DFT results

We ran EAM (force field) on Cu2AgCo2 in #166 and found that its polycrystalline shear modulus in the Voigt-Reuss-Hill approximation is 36.46 GPa, its Young's modulus E in the Hill approximation is 99.96 GPa, its elastic constant C11 is 189.2 GPa, its elastic constant C12 is 100.7 GPa, its elastic constant C13 is 86.49 GPa and its elastic constant C33 is 237.6 GPa.

When BaNiF4 in Cmc21 is calculated with MACE-MPA-0 (machine-learned potential), the V/N is 15.6 Å³ per atom. As measured, BaNiF4 (Cmc21) has a volume of 14.59 Å³/atom (296 K, diffraction).

We ran GGA-PBE on Al3Ti3C4 in P3m1 and found that its D(E) averaged from about 0.2 eV below to about 0.2 eV above EF is 0.524 states/eV per atom.

We ran GGA-PBE on NbSiC2 in #186 and found that its theoretical density is 4.842 g cm⁻³, its ⟨dNN⟩ is 1.966 Å, its a-axis length is 3.223 Å, its c-axis lattice parameter is 11.06 Å and its average Nb-site bond length (4 nearest neighbors) is 2.089 Å.

When NiPtFeMn in #47 is calculated with GGA-PBEsol, the D(E) averaged from about 0.4 eV below to about 0.4 eV above EF is 0.914 states/eV per atom and the maximum local spin moment is 3.099 μB.

We ran HSE on a free-standing 2D crystal of CuBr2 (remark: doubtful) and found that its magnetization M is 0.33 Bohr magnetons per atom.

When VTi3O6 in #146 is calculated with GGA-PBEsol, the formation energy per atom is -2.88 eV atom⁻¹.

We ran PBE+D4 on a free-standing 2D crystal of ZnCaCl4 (+1.5% equibiaxial in-plane strain) and found that its ionization potential (IP) is 8.05 eV.

When Al3GaIn2N6 in #8 (+1.2% [100] uniaxial strain) is calculated with GGA-PBEsol, the distance from nitrogen to the furthest atom in its first coordination sphere is 2.169 Å and the mean ε_trans is -0.330 %.

We ran GGA-PBEsol on alpha-TeO2 in #92 (uniaxial ε_[110] = -3.6%, ε⊥ = 0) (remark: doubtful) and found that its ⟨dNN⟩ is 1.923 Å and its shortest O nearest-neighbour distance is 1.921 Å.

When SnSi4 in R3m (+1.2% biaxial strain in the (0001) plane) is calculated with HSE, the calculated minimum vertical band gap is 0.798 eV.

When MnCoFe2 in #123 is calculated with GGA-PBE, the D(E) averaged from about 0.2 eV below to about 0.2 eV above EF is 1.541 states/eV per atom, the Fermi-surface average of vF is 2.829 10⁵ m/s and the maximum local spin moment is 0.000 μB.

When WTaN2 in #156 is calculated with GGA-PBE, the V/N is 10.5 Å³ per atom.

We ran r²SCAN on Al2Sc5LaO12 in #8 (in the unit cell of LaY5Al2O12) and found that its ⟨dNN⟩ is 1.967 Å and its average Sc-site bond length (7 nearest neighbors) is 2.362 Å.

When AgNb in #65 is calculated with GGA-PBEsol (remark: doubtful), the a-axis length is 3.308 Å, the lattice parameter b is 4.271 Å and the c-axis lattice parameter is 4.786 Å.

When ordered Mg0.5Zn0.5In2N2F2 in #216 is calculated with SevenNet-0 (machine-learned potential), the wavenumber of the lowest-lying optical phonon at the Brillouin zone centre (negative if imaginary) is 13.30 1/cm.